Computed values

crystal, space group, system, theory, remark, result, experimental value
Cs2ZnSnTe4, Cc, -, r2SCAN+rVV10, -, cell volume per atom 40.8 Å3/atom, -
MgBe₂O₃, Imm2, -, DD-RSH-CAM, -, calculated minimum direct energy gap less the fundamental gap with the dielectric-dependent range-separated hybrid DD-RSH-CAM 0.00 eV, -
Ta₄Os₂C, Fd3̄m, -, r2SCAN, -, density 17.42 g/cm³; decomposition energy (negative if stable) 56 meV/atom; E_coh 8.42 eV atom⁻¹; N(E_F) 0.75 per eV per atom, -
Sc₃HfSi₄O₁₃N, C2/m, -, fully quasi-harmonic phonons in HSE06 (with r2SCAN's k-mesh correction), -, full-QHA orientation-averaged linear expansion coefficient α_L at 300 K with the HSE06 hybrid functional 2.7 ppm/°C, -
BaCuAs₂O₇, P2₁/c, -, r2SCAN+U, -, density 4.80 g/cm³; decomposition energy (negative if stable) -16 meV/atom, -
Ti2MoC2N, P63/mmc, (10-10) surface, r2SCAN, -, surface energy per unit area 2.25 J/m2, -
LiBiSe₂, Fd3̄m, -, r2SCAN+rVV10, -, density 6.50 g/cm³; decomposition energy (negative if stable) -20 meV/atom; E_coh 3.22 eV atom⁻¹, -
CoNi₂Si₆, C2/c, -, PBEsol, -, density 5.01 g/cm³; decomposition energy (negative if stable) -13 meV/atom; N(E_F) 0.12 per eV per atom, -
Ba₃SrSc₂Ta₂O₁₂, Pn3̄m, (310) surface, r2SCAN, -, surface energy per unit area 1.44 J/m2, -
BiTh₃Te₂, P3̄m1, -, PBEsol, -, Allen–Dynes logarithmic average frequency 11.1 meV; λ × mean-squared phonon energy 25 meV², -
WMo₂Tc₃Al, P4₂/mmc, -, r2SCAN, -, shear modulus μ 116 GPa; Young's modulus 305 GPa, -
BaLa2S4, I-42d, -, "Meep, on r2SCAN with the gap of HSE06", -, ER of the wire-grid polarizer (WGP) at 193 nm 30.2 dB; transmission of the wire grid at 193 nm 27 %, -
CaSi(BO₃)₂, R3̄, -, r2SCAN, -, cell volume per atom 9.4 Å3/atom, -
germanium monosulfide (GeS), Cmcm, -, r2SCAN+D4 with independent particles and HSE06's gap, -, polarization-dependent absorption edge shift 1.97 eV; maximum theoretical power conversion efficiency (PCE) of a solar absorber layer 500 nm thick 18.4 %; electronic contribution to the relative permittivity at the independent-particle level 10.63, GeS (Pnma): electronic permittivity 14.8 (along c)
Ni₂(AsO₄)F, Cc, -, r2SCAN+U, -, shear modulus μ 51 GPa; Young's modulus 135 GPa, -
Sc₅O₆, C2/m, -, r2SCAN, -, cell volume per atom 11.6 Å3/atom, -
NaLiZn4In2Te8, P-42m, -, HSE06, -, magnetic moment per atom 0.00 μB per atom, -
CuHg₃O₄, P2₁/c, -, r2SCAN+U, -, "MFP above which phonons contribute half of κ_L at 300 K from the Boltzmann transport equation with r²SCAN+U 9.0 nm; Γ_4ph/Γ_total of heat-carrying phonons at 300 K (r2SCAN+U, BTE) 11.0 %", -
arsenic telluride (As₂Te₃), P2₁/c, "temperature: 300, bands: hse06, carriers: holes, doping: 19", r2SCAN's bands fitted to HSE06's (with spin-orbit coupling), -, "energy gap E_g of the band structure used, at the HSE06+SOC level 1.06 eV", -
PbReO₄F, Pcca, -, "a learned potential, harmonic, on a structure that the potential relaxed and DFT didn't", -, "frequency of the softest zone-centre optic mode with a machine-learning interatomic potential (negative when imaginary) -33 cm⁻¹; ML-potential frequency of the top Gamma-point phonon excluding the LO shift 1016 cm⁻¹; MLIP-predicted frequency of the softest cell-doubling mode (negative for an unstable mode) -20 cm⁻¹; frequency of the most unstable phonon mode with a machine-learned interatomic potential (negative, or 0 if all modes are stable) -33 cm⁻¹; phonon ω_max (MLIP) 1017 cm⁻¹", -
ZrTi₃, Pmmn, (102) surface, r2SCAN, -, workfunction 3.36 eV, -
ZnAl₃SiN₅, P222₁, -, r2SCAN, without LO-TO splitting, ω_max(Γ) 990 cm⁻¹, -
CoAl₃, P6₃/mmc, "(112̄6) surface, spin polarisation off", r2SCAN, -, workfunction 4.51 eV, -
β-magnesium molybdate, -, -, r2SCAN, -, bulk modulus B_0 94 GPa, -
Li3TaO4, P2/c, -, Boltzmann equation in the hybrid HSE06, -, "relative coherence contribution to the lattice thermal conductivity at 300 K (BTE, HSE06) 30.35 %; HSE06 Boltzmann-transport lattice thermal conductivity anisotropy (highest/lowest direction) at 300 K 1.51; lowest directional lattice thermal conductivity at 300 K from the Boltzmann transport equation with HSE06 2.04 W m-1 K-1; average frequency-normalised phonon broadening at 300 K at the HSE06 level 5.8 %; direction-averaged lattice thermal conductivity κ_lat at 300 K from the HSE06 phonon BTE 2.49 W m-1 K-1", -
Cd₂Sn₂SbP₃, C2, (401̄) surface, r2SCAN+rVV10, -, surface energy per unit area 0.73 J/m2, -
La₄Te₃I₂, P3̄m1, -, r2SCAN, -, transport spin polarisation P_t (negative for minority spin) 0.00 %; minimum plasma energy ħω_p over all directions 0.34 eV; ħω_p (largest principal component) 3.52 eV; resistivity–mean free path product 31.2 10⁻¹⁶ Ω m²; (ρλ)_min (best transport axis) 21.0 10⁻¹⁶ Ω m²; √⟨v_F²⟩ 4.73 10⁵ m/s, -
YSiAsO₆, P312, -, r2SCAN, -, formation energy -2.67 eV atom⁻¹, -
Sc4Pt4Sb3Te, P-43m, (111) surface, r2SCAN, -, surface energy per unit area 1.05 J/m2, -
KZnAlS₃, Cc, -, r2SCAN, -, d_h 0.6 pC/N; highest piezoelectric charge constant in shear 13.4 pC/N; highest piezoelectric coupling k² for thickness-shear vibration 3.2 %; piezoelectric sensing figure of merit of a clamped film 4.3 GV/m, -
Al2BiSb2, P3m1, "gap: HSE06, wavelength: 365, period: 100, width: 30, height: 150", "Meep, on r2SCAN", -, ER of the wire-grid polarizer (WGP) at 365 nm 38.0 dB; transmission of the wire grid at 365 nm 62 %, -
CdGe₄Si₄S, R3m, temperature: 300, Boltzmann equation in r2SCAN, -, "κ_l,avg at T = 300 K (r²SCAN) 17.7 W m-1 K-1; smallest principal value of the lattice thermal conductivity tensor at 300 K from the Boltzmann transport equation with r²SCAN 6.88 W m-1 K-1; max/min LTC anisotropy at 300 K (DFT-r2SCAN + BTE) 3.36; r2SCAN Boltzmann-equation mean phonon linewidth relative to frequency at 300 K 0.62 %; fractional contribution of intermode tunnelling to κ_ph at T = 300 K from the phonon Boltzmann equation in r2SCAN 0.49 %", -